Computed values

| Compound | Space group | Case | Functional | Remark | Result | experiment |
|---|---|---|---|---|---|---|
| B₄W | P6₃/mmc | - | r2SCAN meta-GGA | - | energy of formation -0.24 eV/atom | - |
| Ca₂CuNPt | P4/mmm | - | GGA-PBEsol | - | elastic constant C33 247.1 GPa; elastic constant C44 37.94 GPa; Drude plasma energy (mean over directions) 1.503 eV; Drude plasma energy (in the basal plane) 1.170 eV; Drude plasma energy (along c) 2.011 eV; resistivity times mean free path, ρλ (mean over directions) 65.41 10⁻¹⁶ Ω m² | - |
| Al₂B₂GaN₅ | Imm2 | - | DFT-LDA | - | calculated band gap 2.75 eV | - |
| O₃PbSn | R3̄ | external pressure of 9 GPa | DFT-LDA | - | mean electronic relative permittivity 5.296; long-wavelength refractive index (mean over directions) 2.301; birefringence (extraordinary less ordinary index) -0.004 | - |
| I₇PbSnY | Cm | - | r2SCAN meta-GGA | - | mean electron mass 0.38 m_e | - |
| MgHfIrRh | F-43m | - | r2SCAN meta-GGA | without LO-TO splitting | top optical phonon 304 cm-1 | - |
| O₅Ta₂ | Cmmm | external pressure of 9 GPa | SevenNet-0 (machine-learned potential) | without LO-TO splitting | top optical phonon 880 cm-1 | - |
| CoNi2RhAl4 | Pmmm | - | vdW-DF-C09 | - | density of states within about 0.2 eV of the Fermi level 0.518 states/eV per atom | - |
| Ag₂Au₃In | P6̄m2 | - | GGA-PBEsol | - | lattice constant a 2.962 Å; lattice constant c 13.99 Å; density 14.39 g/cm³; mean distance to the nearest neighbour 2.872 Å | - |
| Ni₂PdRu | P4/mmm | - | HISS | - | calculated band gap 0.00 eV | - |
| I₃KRb₂ | P3̄m1 | - | r2SCAN meta-GGA | - | volume 48.6 Å³/atom | - |
| β-cristobalite SiO2 | I-42d | +2.4% shear strain between [110] and [001] | HSE06+BSE | - | binding energy of the lowest direct exciton 1.337 eV; refractive index at 589 nm with excitons 1.545 | unstrained SiO2 (quartz, P3121): refractive index 1.5442 (at 589 nm, 293 K); unstrained SiO2 (α-quartz, P3121): exciton binding energy 0.6 eV (single crystal, approximate, absorption edge minus first exciton peak) |
| HfTeH2 | R3m | - | GLLB-SC | - | hole mass (harmonic mean over directions) 0.285 m_e | - |
| Br₃Cl₃STl₂ | Fmm2 | - | LAK | - | volume 29.1 Å³/atom | - |
| HfS₃ | P2₁/m | - | DFT-LDA | - | calculated smallest direct gap 0.924 eV | HfS3 (monoclinic ZrSe3-type, P21/m): smallest direct gap 2.3 eV (nanostructure, UV-vis-NIR absorption) |
| Sc4TiVNi6 | C2/m | at 5 GPa | GGA-PBEsol | - | calculated band gap 0.00 eV | - |